Calculated properties

When Cr1 Nb1 S4 in P-6m2 ((0001) biaxial strain, ε = +1.2%) is calculated with r²SCAN+rVV10 (remark: doubtful), the mean density of states in a window of roughly ±0.2 eV centred on EF is 0.496 states/eV per atom, the strain-induced change in total energy is 4.048 meV per atom and the direction-averaged in-plane stress σip (positive for tension) is 2.897 GPa.
We ran PET-MAD-S 1.6 (machine-learned potential) on As3 In1 W1 in R-3c and found that its elastic modulus C11 is 186.9 GPa, its elastic modulus C12 is 143.7 GPa, its elastic modulus C13 is 70.56 GPa, its elastic modulus C33 is 109.9 GPa and its elastic modulus C44 is -6.87 GPa.
When Co2Pt2GaGe in P-6m2 is calculated with MACE-MPA-0 (machine-learned potential), the elastic modulus C11 is 181.0 GPa, the elastic modulus C12 is 268.3 GPa, the elastic modulus C13 is 106.2 GPa, the elastic modulus C33 is 248.2 GPa and the elastic modulus C44 is 19.20 GPa.
We ran PBE on L12 YTl3 and found that its mean density of states in a window of roughly ±0.2 eV centred on EF is 0.461 states/eV per atom.
When 2H-YCuO2 in P6_3/mmc (under 6 GPa pressure) is calculated with PBE (remark: doubtful), the electron effective mass is 0.74 m0.
When ordered Ga0.75Al0.25N in Cm is calculated with LDA, the ΔHf is -1.0 eV/atom.
When S1 Zn1 in P6_3mc ((0001) biaxial strain, ε = +3%) is calculated with AM05, the computed Eg^dir is 2.101 eV. Experimentally, unstrained S1 Zn1 (sphalerite, F-43m) has a band gap of 3.7 eV (0 K).
We ran PBE on wurtzite AlSb in P63mc and found that its elastic modulus C33 is 104.5 GPa, its elastic modulus C44 is 22.95 GPa, its νH is 0.261, its HV (empirical estimate) is 4.255 GPa, its longitudinal sound velocity vl (polycrystalline) is 4.617 km/s and its transverse wave speed cT in a polycrystalline solid is 2.627 km/s. When AlSb (F-43m) is measured, the Poisson's ratio is 0.268 (isotropic average of measured elastic constants), the Knoop hardness is 4 GPa, the longitudinal speed of sound is 4.85 km/s (298 K) and the transverse speed of sound is 2.84 km/s.
When rock-salt GaN in Fm-3m is calculated with SevenNet-0+D3(BJ) (machine-learned potential), the atomic volume is 10 Å^3/atom. As measured, GaN (P63mc) has a volume of 11.52 Å³/atom (diffraction).
We ran PBE+D3(BJ) on MgSnO2 in P4mm and found that its electron effective mass is 0.51 m0.
When C1 Ca1 O3 in Pnma ((010) in-plane biaxial strain of +2%, no out-of-plane cell relaxation) is calculated with PBE, the strain-induced change in total energy is 3.432 meV per atom and the direction-averaged in-plane stress σip (positive for tension) is 2.466 GPa.
When ordered AlP0.2As0.8 in R3m ((0001) in-plane biaxial strain of +1%, no out-of-plane cell relaxation) is calculated with vdW-DF-cx, the electron effective mass is 0.33 m0.
We ran PBE+D3(BJ) on Mo3ReS8 in P-6m2 (+1% biaxial strain in the (0001) plane) and found that its out-of-plane strain ε⊥ for the (0001) orientation is -0.444 %.
When Al1 B1 In2 N4 in Pm is calculated with HSE06, the computed bandgap energy is 1.6 eV.
We ran PBEsol on Hf1 Mg2 O6 Sn1 in R3 and found that its electron effective mass is 0.40 m0.
When Cu2 Mn1 Pb1 S4 in I-42m is calculated with PBEsol, the atomic volume is 20 Å^3/atom.
When a 2D sheet of Pb1 S2 Se2 Sn3 (under an in-plane biaxial strain of +0.75%) is calculated with PBEsol, the mean nearest-neighbor separation is 2.655 Å, the vertical height h between the lowest and highest atoms is 2.811 Å, the minimum distance from Pb to its nearest neighbors is 2.665 Å and the first-shell Pb bond distance (max.) is 3.079 Å.
When Al2 C2 Ti3 V1 in P3m1 ((0001) biaxial strain, ε = +2%) is calculated with r²SCAN, the cell length a is 3.068 Å, the unit-cell parameter c is 13.43 Å, the D_calc is 4.132 g/cm^3, the mean nearest-neighbor separation is 2.277 Å, the minimum distance from Al to its nearest neighbors is 2.768 Å and the first-shell Al bond distance (max.) is 3.068 Å.
When BaSrTi2O6 in P4/mmm is calculated with PBEsol, the computed bandgap energy is 1.7 eV. In experiments on Ba0.5Sr0.5TiO3 (alloy, Pm-3m), the optical gap is 3.2 eV (film, spin-coated at 8000 rpm on Si, annealed at 850 C, Tauc plot from reflectance).
When Mg3HgO4 in Cm is calculated with PBE, the electron effective mass is 0.29 m0.
We ran revPBE on Ti1 W2 in Cmmm ((001) biaxial strain, ε = -0.75%) and found that its atomic volume is 16 Å^3/atom.
We ran PBEsol on C3Si5 in Cm and found that its atomic volume is 13 Å^3/atom.
We ran LDA on Ge1 Si1 W1 in I4mm ((001) biaxial strain, ε = +2%) and found that its mean density of states in a window of roughly ±0.2 eV centred on EF is 0.170 states/eV per atom and its average band velocity magnitude at EF is 4.525 10⁵ m/s.
We ran PBE+rVV10L on Ge1 Hf1 Pd4 in P-6m2 and found that its mean density of states in a window of roughly ±0.2 eV centred on EF is 0.585 states/eV per atom.
We ran PBEsol on Fe1 Mn2 Ni1 in P4/mmm and found that its atomic volume is 11 Å^3/atom.
When B4 Mg1 Ti1 in Pmmm is calculated with PBE, the mean density of states in a window of roughly ±0.2 eV centred on EF is 0.303 states/eV per atom.
When Ca2 O4 Ru1 in Cmce ((001) biaxial strain, ε = -2%) is calculated with PBEsol, the mean density of states in a window of roughly ±0.4 eV centred on EF is 0.429 states/eV per atom, the spin polarisation near the Fermi level is -13.81 % and the maximum local spin moment is 0.801 μB. Measurements on unstrained Ca2 O4 Ru1 (S-Pbca (insulating)) find an ordered moment of 1.3 μB (for Ru, neutron powder diffraction).
When a sheet of MoSTe (-1% biaxial strain in its plane) is calculated with r²SCAN (remark: doubtful), the CBM depth below vacuum is 3.3 eV.
When Li2 O6 Ti1 W1 in R3 is calculated with PBEsol, the reciprocal of the direction-averaged inverse hole effective mass is 1.889 m0.
We ran optB88-vdW on scheelite SrWO4 (+2.4% [001] uniaxial strain) and found that its reciprocal of the direction-averaged inverse hole effective mass is 2.440 m0.
We ran PET-OMAD-S (machine-learned potential) on C1 Ru3 Zr1 in Pm-3m (+1.5% shear, axes [001] and [110]) and found that its strain-induced change in total energy is 1.401 meV per atom and its shear stress τ is 2.258 GPa.
We ran revPBE+D3(BJ) on trigonal Se and found that its atomic volume is 23 Å^3/atom. Experimentally, Se (P3221) has a volume of 27.10 Å³/atom (diffraction).